Experiment gives MnF2 (rutile, P42/mnm) an ordered moment of 5 μB (for Mn). orthorhombic manganous fluoride (MnF₂) [Pbcn, orthorhombic] was studied in r2SCAN+U, where its largest atomic moment equals 4.23 μB, its magnetisation equals 0.00 T and its lead of parallel spins over the best other order equals -18 meV per magnetic atom.

Within HSE06, hexagonal Mn₂Sn₃O₈ [P6₃mc, hexagonal] is found to have a largest atomic moment of 4.22 μB, a magnetisation of 0.00 T and a lead of parallel spins over the best other order of -11 meV per magnetic atom.

Fe6CoGe [R3m] was studied in r2SCAN, where its largest atomic moment equals 2.86 μB, its magnetisation equals 2.13 T, its size of the spin polarisation at Fermi level equals 39 % and its lead of parallel spins over the best other order equals 45 meV per magnetic atom.

orthorhombic titanium(II) selenide (TiSe) [Pnma, orthorhombic] was studied in r2SCAN, where its largest atomic moment equals 0.22 μB, its magnetisation equals 0.00 T, its size of the spin polarisation at Fermi level equals 0.00 % and its lead of parallel spins over the best other order equals -5 meV per magnetic atom.

ZnNi2O4 [I41/a] was studied in PBEsol (remark: the magnetic order is undecided), where its largest atomic moment equals 0.74 μB, its magnetisation equals 0.34 T, its size of the spin polarisation at Fermi level equals 95 % and its lead of parallel spins over the best other order equals 2 meV per magnetic atom.

Ni3AlO6 [P-3m1] was studied in r2SCAN (remark: the magnetic order is undecided), where its largest atomic moment equals 1.62 μB, its magnetisation equals 0.36 T, its size of the spin polarisation at Fermi level equals 100 % and its lead of parallel spins over the best other order equals 1 meV per magnetic atom.

Within r2SCAN+U+rVV10, rhombohedral K₆Na₂MnMo₆O₂₄·12H₂O [R-3m, rhombohedral] (remark: the magnetic order is undecided) is found to have a largest atomic moment of 2.71 μB, a magnetisation of 0.04 T and a lead of parallel spins over the best other order of 0.0 meV per magnetic atom.

Within r2SCAN, RuO2 [P42/mnm] is found to have a largest atomic moment of 0.75 μB, a magnetisation of 0.00 T, a size of the spin polarisation at Fermi level of 0.00 % and a lead of parallel spins over the best other order of -30 meV per magnetic atom.

Within r2SCAN+U, triclinic Cu₃MgV₄O₁₄ [P1, triclinic] is found to have a largest atomic moment of 0.67 μB, a magnetisation of 0.04 T and a lead of parallel spins over the best other order of -10 meV per magnetic atom.

CsCo3O6 [C2/m] was studied in r2SCAN+U, where its largest atomic moment equals 1.05 μB, its magnetisation equals 0.00 T and its lead of parallel spins over the best other order equals -19 meV per magnetic atom.

orthorhombic CeFeCo [Imma, orthorhombic] was studied in r2SCAN, where its largest atomic moment equals 2.61 μB, its magnetisation equals 0.52 T and its size of the spin polarisation at Fermi level equals 56 %.

monoclinic Ti₂VO₅ [C2/c, monoclinic] was studied in r2SCAN+U, where its largest atomic moment equals 2.02 μB, its magnetisation equals 0.00 T and its lead of parallel spins over the best other order equals -4 meV per magnetic atom.

Within r2SCANh, rhombohedral CaVO₂ [R-3m, rhombohedral] is found to have a largest atomic moment of 2.20 μB, a magnetisation of 0.00 T and a lead of parallel spins over the best other order of -138 meV per magnetic atom.

In experiments on Ca2MnWO6 (P21/c), the ordered moment is 4.91 μB (for Mn, 1.9 K, neutron powder diffraction). rhombohedral Ca₂MnWO₆ [R3, rhombohedral] was studied in HSE06, where its largest atomic moment equals 4.14 μB, its magnetisation equals 0.00 T and its lead of parallel spins over the best other order equals -6 meV per magnetic atom.

Within r2SCAN+U, ScV2O4 [I41/amd] is found to have a largest atomic moment of 1.84 μB and a lead of parallel spins over the best other order of -90 meV per magnetic atom.

NbMoO4 [Cmmm] was studied in r2SCAN, where its largest atomic moment equals 1.44 μB, its magnetisation equals 0.00 T, its size of the spin polarisation at Fermi level equals 0.00 % and its lead of parallel spins over the best other order equals -85 meV per magnetic atom.